First-principles data

When substitutional In on the Ga site (In_Ga) in cubic GaFeCrV in F-43m (1 out of 8) is calculated with PBEsol (remark: doubtful), the density of states within about 0.4 eV of the Fermi level is 0.739 states/eV per atom, the spin polarisation near the Fermi level is -66.21 %, the net spin moment of the cell is 15.5 μB and the largest spin moment on one atom is 1.635 μB.

We ran r2SCAN on a 2D form of monoclinic PtMnSe₄ in C2/m (thickness 1 layer) (remark: not the ground state) and found that its magnetic moment is 0.50 μB/atom.

When YbCd2 in P63/mmc is calculated with MACE-MPA-0 (machine-learned potential), the volume is 25.7 Å³/atom.

We ran PBEsol on trigonal Zr₂HfCu₆As₆ in P-31m and found that its formation energy is -0.47 eV/atom.

We ran PET-OMAD-S (machine-learned potential) on AlGaPSb in Pm and found that its formation energy is -0.24 eV/atom.

When the (110) cubic AlPdCoSc surface in F-43m (8.7 Å thick film) is calculated with mBEEF, the calculated band gap is 0.00 eV.

We ran HSE06 on Si substituting for O in BaWO4 in C2/c (1 in 16) (remark: doubtful: the cells may differ in a second way, such as a distortion that only some of them made, so their differences needn't come from the stated change) and found that its lattice constant c is 13.24 Å, its mean distance from the doped site to its nearest neighbour is 2.389 Å and its change in volume per atom is 6.782 %.

When a 2D form of monoclinic InSbS₃ in C2/m (thickness 1 layer) is calculated with HISS, the electron affinity is 4.34 eV.

When a neutral F interstitial in Rb2CdSnTe4 in I-42m (32-atom cell, from the pure elements) is calculated with SG4 (remark: doubtful: it includes the strain energy of another functional's geometry), the formation energy is -2.08 eV.

We ran HSE06 on substitutional P on the As site (PAs) (site 4 of 8) in monoclinic ordered In₀.₆₂₅Ga₀.₃₇₅As in Pm (1 out of 16) and found that its calculated widest gap near the Fermi level is 0.614 eV and its calculated gap between filled and empty levels is 0.614 eV.

When Sr substituting for Ba (10-fold site) in Ba2V3O9 in P21 (1 in 4) is calculated with r2SCAN, the lattice constant a is 8.226 Å, the lattice constant b is 5.891 Å, the lattice constant c is 9.216 Å, the mean distance from the doped site to its 10 nearest neighbours is 2.795 Å and the change in volume per atom is -2.223 %.

When substitutional Mn on the In site (MnIn) (site 2 of 2) in triclinic In₂Te₅ (diindium pentatelluride) in P1 (1 out of 8) is calculated with r2SCAN+rVV10, the calculated widest gap near the Fermi level is 0.524 eV and the calculated gap between filled and empty levels is 0.208 eV.

When tetragonal NiCoRu₂Sr₄Si₄ in I-42m is calculated with PBEsol, the longitudinal speed of sound in a polycrystal is 4.032 km/s, the transverse speed of sound in a polycrystal is 2.526 km/s and the elastic Debye temperature is 291.9 K.

We ran HSE06 on tetragonal CdIn₂O₄ (cadmium indium oxide) in I4₁/amd and found that its calculated widest gap near the Fermi level is 2.504 eV and its calculated gap between filled and empty levels is 2.504 eV.

When a neutral Si vacancy (site 2 of 3) in Ti2VSi3 in Amm2 (36-atom cell) is calculated with r2SCAN, the mean outward shift of the defect site's first shell of neighbours is -0.014 Å and the largest shift of a host atom is 0.150 Å.

When tetragonal Au₃TiMg₂ in P4/mmm is calculated with r2SCAN+D3(BJ)-ATM, the magnetic moment is 0.19 μB/atom.

When the (100) orthorhombic ZnCo₂Y₂ surface in Immm (8.1 Å thick film) is calculated with HISS (remark: doubtful: it includes the strain energy of another functional's geometry), the surface energy is 1.45 J/m2.

When HfTi3Zr8N4 in C2/m is calculated with optB88-vdW, the density of states within about 0.4 eV of the Fermi level is 0.746 states/eV per atom.

When the (010) orthorhombic Cu₂TlCsCl₄ surface in I222 (11.9 Å thick film) is calculated with r2SCAN+SOC (remark: doubtful: it includes the strain energy of another functional's geometry), the surface energy is 0.11 J/m2.

When substitutional Se on the Br site (SeBr) in monoclinic YClBr₂ in C2/m (1 out of 16) is calculated with r2SCAN+D3(BJ), the net spin moment of the cell is 1 μB and the largest spin moment on one atom is 0.694 μB.

When a 2D form of GeGaSbSe is calculated with r2SCAN (remark: doubtful), the electron affinity is 4.09 eV.

When tetragonal Fr₂AsOF₅ in I4mm is calculated with r2SCAN, the formation energy is -2.52 eV/atom.

When substitutional Ru on the Pt site (RuPt) in trigonal PtTe₂ (platinum ditelluride) in P-3m1 (1 out of 9) is calculated with r2SCAN (remark: doubtful: it includes the strain energy of another functional's geometry), the substitution energy is 0.44 eV.

When rhombohedral Cu₂Co₅ in R-3m is calculated with r2SCAN, the lattice constant a is 2.478 Å, the lattice constant c is 43.26 Å, the density is 9.133 g/cm³, the mean distance to the nearest neighbour is 2.457 Å and the shortest distance between two atoms is 2.422 Å.

We ran r2SCAN on the (100) tetragonal Au₈Cr surface in I4/mmm (8.6 Å thick film) and found that its work function is 4.98 eV.

When Co substituting for Al in PdAl2 in Fm-3m (1 in 16) is calculated with PBEsol+DMFT, the largest lasting moment of a d shell in the paramagnet is 0.808 μB and the largest instantaneous moment of a d shell is 1.651 μB.

When tetragonal MoCrSm₂O₈ in I-4m2 is calculated with MACE-MPA-0 (machine-learned potential), the bulk modulus is 118 GPa.

When the (001) surface of Ta8Au in I4/mmm (3.4 Å film) is calculated with HISS, the work function is 3.85 eV.

When tetragonal Al₂GaFe₃ in P4/mmm is calculated with PBEsol, the lowest optical phonon at the zone centre (negative if imaginary) is 158.9 cm⁻¹.

When substitutional Mn on the Ta site (MnTa) in M-yttrium orthotantalate (1 out of 4) is calculated with MS1, the net spin moment of the cell is 1.999 μB and the largest spin moment on one atom is 1.649 μB.

When rhombohedral K₂H₆PbO₆ in R-3 is calculated with HSE06, the lattice constant a is 6.830 Å and the lattice constant c is 12.46 Å. Experiment gives it a = 6.625, c = 12.998 Å (single crystal, single-crystal X-ray diffraction).

We ran rVV10 on monoclinic ordered W₀.₂Mo₀.₈S₀.₈Se₁.₂ in Cm (remark: doubtful) and found that its electron effective mass is 0.69 m_e.